* Rb4Ge(P2S6)2 in #15: revPBE (remark: it relaxed far from the starting structure) volume 35.9 Å³ per atom [observed: volume 27.35 Å³/atom (293 K, diffraction)]